{"compound": "SiSn", "space_group": "I-4", "system": "-1.6% (001) biaxial strain", "method": "evGW@r2SCAN", "computed direct band gap [eV]": 1.297}
{"compound": "Ba4Bi2S", "space_group": "I4/mmm", "system": "at 4.5 GPa", "method": "r2SCAN+D4", "m_h* (harmonic average over directions) [m₀]": 0.532}
{"compound": "Cd2Hg3Se2TeS2", "space_group": "Pm", "system": "at 3 GPa", "method": "DFT-HSE06", "computed band gap [eV]": 0.53}
{"compound": "AlAg5Zn2", "space_group": "I4/mmm", "method": "DFT-r2SCAN", "remark": "doubtful: the k-mesh, or the interpolation on it, may be too coarse", "DOS near E_F (about ±0.2 eV) [states/eV per atom]": 0.219}
{"compound": "CoNiPd₂Si₄", "space_group": "Pm", "system": "-1% (001) biaxial strain", "method": "DFT-r2SCAN", "DOS near E_F (about ±0.4 eV) [states/eV per atom]": 0.265, "strain energy [meV atom⁻¹]": 2.869, "half-trace of the in-plane stress tensor (compression negative) [GPa]": -3.482}
{"compound": "Ta2MoWSi2C6", "space_group": "Cm", "system": "+1.2% biaxial strain in the (001) plane", "method": "DFT-HSE06", "DOS near E_F (about ±0.4 eV) [states/eV per atom]": 0.266, "strain energy [meV atom⁻¹]": 4.254, "half-trace of the in-plane stress tensor (compression negative) [GPa]": 4.552}
{"compound": "C₂LiS₂", "space_group": "C2/m", "method": "MACE-MPA-0 (machine-learned potential)", "remark": "doubtful: it relaxed to a cell whose proportions differ from the given one's by over 8%", "average volume per atom [Å³/atom]": 19.7}
{"compound": "C₈H₂₁NO₄Se", "space_group": "P-1", "system": "lattice parameters set to C₈H₂₁NO₄S values", "method": "rVV10", "⟨d_NN⟩ [Å]": 1.152, "⟨d⟩ from the Se site to its 4 NNs [Å]": 1.693}
{"compound": "Al₄Ni₃Ru", "space_group": "P4/mmm", "method": "DFT-HSE06", "remark": "without LO-TO splitting", "highest Γ-point phonon frequency [1/cm]": 430}
{"compound": "TaC", "space_group": "P-62m", "method": "DFT-PBEsol", "average volume per atom [Å³/atom]": 11.9, "measured": "TaC (Fm-3m): volume 11.04 Å³/atom (diffraction)"}
{"compound": "Al₃BN₆Sc₂", "space_group": "R3", "system": "+3% (0001) biaxial strain", "method": "SOGGA", "m_h* (harmonic average over directions) [m₀]": 0.723, "strain energy [meV atom⁻¹]": 14.60, "half-trace of the in-plane stress tensor (compression negative) [GPa]": 6.941}
{"compound": "Hg₂Se₅Sn₄Te", "space_group": "P3m1", "method": "WC", "DOS near E_F (about ±0.4 eV) [states/eV per atom]": 0.280}
{"compound": "Se₁₀Ti₄Zr", "space_group": "P-3m1", "method": "r2SCAN-L", "DOS near E_F (about ±0.4 eV) [states/eV per atom]": 0.327}
{"compound": "Br₆MgSn", "space_group": "P312", "method": "DFT-r2SCAN", "Debye temperature from elastic wave velocities [K]": 207.0}
{"compound": "diiron silicide", "space_group": "P-3m1", "system": "-0.8% [0001] uniaxial strain", "method": "HSE12", "computed band gap [eV]": 0.00}
{"compound": "Sr2Mn4Si3Ge", "space_group": "Amm2", "system": "at 6 GPa", "method": "DFT-PBEsol", "cell parameter a [Å]": 5.549, "b [Å]": 5.547, "length of lattice vector c [Å]": 10.51, "mass density [g/cm³]": 5.663, "⟨d_NN⟩ [Å]": 2.477, "shortest center-to-vertex distance in the Si coordination polyhedron [Å]": 2.317}